## tetragonal CrCu15In4S20 [#82]
r2SCAN+rVV10 results
maximum atomic magnetic moment μ_max: 2.10 Bohr magnetons
spontaneous magnetization: 0.00 T
absolute value of the spin polarization at EF: 0.00 %
FM stabilisation energy against the most favourable competing order: -8 meV per magnetic atom

## Ti8O13 [R-3]
r2SCAN+U results
calculated density: 3.88 g/cm³
energy relative to competing phases: 36 meV/atom

## CdSiO3 [I41/a]
hybrid DFT (HSE06) results
calculated E_gap: 4.28 eV
measured: CdSiO3 (P21/c): band gap 5.1 eV (powder, 10 K, synchrotron UV-VUV luminescence excitation edge)

## ThSi2-type BaGe2 [I41/amd], (101) surface
DFT (r2SCAN) results
surface energy σ: 0.61 J/m2

## hexagonal S4Ta3 [#176]
vdW-DF3-opt2 results
magnetic moment: 0.00 Bohr magnetons per atom

## 3R-CuO2Sc, temperature: 300, mass of: Sc, mass: 114.8
Boltzmann equation in r2SCAN, with Sc's mass set to 114.8 results
wave-like tunneling fraction of the lattice thermal conductivity at 300 K from the Boltzmann transport equation in r2SCAN with the mass of one element altered: 0.52 %
four-phonon scattering fraction for heat-carrying modes at 300 K from the Boltzmann transport equation with r2SCAN and an altered atomic mass for one element: 21.2 %
phonon mean free path at 50% cumulative lattice thermal conductivity at 300 K (BTE, r2SCAN, one element's mass changed): 186.6 nm
κL along a at 300 K (BTE, r2SCAN, one element's mass modified): 17.97 W/m·K
b-axis lattice thermal conductivity at 300 K (BTE, r2SCAN) with the atomic mass of one element changed: 17.97 W/m·K
phonon thermal conductivity in the c direction at 300 K from the BTE with r2SCAN force constants and one element assigned a different mass: 26.29 W/m·K

## monoclinic As10Ru4Sb2Th [#12]
DFT (r2SCAN) results
magnetic moment: 0.00 Bohr magnetons per atom

## monoclinic CoLi3O8Ta2 [#12]
r2SCAN+rVV10 results
magnetic moment: 0.00 Bohr magnetons per atom

## orthorhombic O3TcZn [#29], temperature: 300
Boltzmann equation in r2SCAN results
remark: without scattering by spins
κl,avg at T = 300 K (r²SCAN): 3.63 W/m·K
r2SCAN BTE phonon thermal conductivity κph in the direction of poorest heat conduction at 300 K: 3.53 W/m·K
highest-to-lowest directional ratio of lattice thermal conductivity κl at 300 K obtained by solving the BTE with r2SCAN force constants: 1.08

## tetragonal OsRuSiZr [#129]
DFT (r2SCAN) results
compression modulus: 248 GPa

## rhombohedral Ge3MnTe4 [#160]
r2SCAN+rVV10 results
magnetic moment: 0.00 Bohr magnetons per atom

## (11-1) monoclinic BaO8Ru2 surface [#12]
DFT (r2SCAN) results
work function φ: 6.13 eV

## rhombohedral AsC3Th4 [#166], spin-orbit: if heavy
the Boltzmann equation for a metal (r2SCAN, scaled by Ziman's formula, with PBEsol's spin-orbit correction) results
r2SCAN Ziman electron-phonon resistivity at 77 K, SOC-corrected where applicable: 7.87 μΩ-cm

## orthorhombic ordered Ge0.75Si0.25O2 [#65], temperature: 300
Boltzmann equation in r2SCAN results
isotropic average of the lattice thermal conductivity tensor at 300 K (Boltzmann transport, r2SCAN meta-GGA): 39.35 W/m·K
lowest directional κL at 300 K (r2SCAN): 33.5 W/m·K
highest-to-lowest directional ratio of lattice thermal conductivity κl at 300 K obtained by solving the BTE with r2SCAN force constants: 1.42
⟨Γ/ω⟩ (phonon BTE, r2SCAN, 300 K): 0.78 %
fractional contribution of intermode tunnelling to κph at T = 300 K from the phonon Boltzmann equation in r2SCAN: 1.21 %

## orthorhombic O5Se2Zn [#60]
r2SCAN+rVV10 results
shear modulus: 33 GPa
Young's modulus E: 86 GPa

## tetragonal B3Nb2O12Ta [#141]
DFT (r2SCAN) results
calculated density: 6.15 g/cm³
energy relative to competing phases: 0 meV/atom
cohesive energy of the solid: 6.92 eV/atom